Simulation summary

Formula  Space group  System  Functional  Remark  Result  experiment
Hf$_{3}$TiO$_{8}$  P$\bar{4}$2m, no. 111  cell parameters taken from Hf$_{3}$ZrO$_{8}$  DFT-PBEsol  -  lowest optical phonon frequency at Γ (imaginary shown as negative) 71.73 cm⁻¹; one-third of the trace of the high-frequency dielectric tensor 5.530; orientationally averaged refractive index in the long-wavelength limit 2.352; birefringence (n$_{e}$ − n$_{o}$) -0.026  -
HZO  Cmmm, no. 65  -  BLYP  -  formation energy from the elements -3.67 eV atom⁻¹  -
Ti$_{2}$Zn$_{3}$Sb$_{4}$  P$\bar{4}$3m, no. 215  1 GPa  SevenNet-l3i5 (machine-learned potential)  -  cell volume per atom 26.2 Å³/atom  -
Mn$_{3}$Sb  Pm$\bar{3}$m, no. 221  -  DFT-PBEsol  -  cell volume per atom 13.3 Å³/atom  -
CoNiAl$_{2}$  P4/mmm, no. 123  16 GPa  MEAM (force field)  doubtful: it relaxed to a cell whose proportions differ from the given one's by over 8%  cell volume per atom 10.9 Å³/atom  -
sodium niobate  Amm2, no. 38  -  AM05  -  theoretical smallest valence-to-conduction band gap at the same k-point 3.033 eV  NaNbO3 (Pbcm): smallest direct gap 4.45 eV (295 K, spectroscopic ellipsometry)
wurtzite cadmium sulfide  P6$_{3}$mc, no. 186  (0001)-plane biaxial strain: +1.5%  GLLB-SC  -  theoretical electronic band gap 2.26 eV  unstrained CdS (P63mc): band gap 2.42 eV
1T-palladium ditelluride  -  6 GPa  DFT-PBEsol  doubtful  average v$_{F}$ 6.845 10⁵ m/s  -
mercuric chloride  -  sheet  DFT-PBEsol  -  theoretical electronic band gap 2.55 eV  -
w-BN  P63mc  -2.4% biaxial strain in the (0001) plane  DFT-PBE  -  unit cell dimension a 2.492 angstrom; c 4.234 angstrom; crystal density 3.620 g/cc; mean nearest-neighbour distance 1.535 angstrom; minimum first-shell distance around N 1.535 angstrom; d$_{max}$ from N to its first coordination shell 1.582 angstrom  unstrained BN (wurtzite (B4), P63mc): a = 2.55, c = 4.215 Å (X-ray powder diffraction); unstrained BN (wurtzite, P63mc): density 3.48 g/cm³ (300 K)
Cs2Mn2Pb2O7  P-3m1  -  PBE+U  -  unit cell dimension a 6.066 angstrom; c 8.784 angstrom  -
niobium pentoxide  Pmm2, no. 25  +1% biaxial strain parallel to (010), zero out-of-plane strain  DFT (LDA)  -  theoretical electronic band gap 1.22 eV  Nb2O5 (phase not stated): band gap 3.4 eV (n-type)